According to r2SCAN+D3(BJ), Ga2InP3 in I-4m2 has an electron band mass of 0.15 m0.

Experimentally, ReAgO4 (I41/a) has a volume of 14.18 Å³/atom (297 K, diffraction). According to WC, scheelite-type ReAgO4 has a volume of 14 Å³ per atom.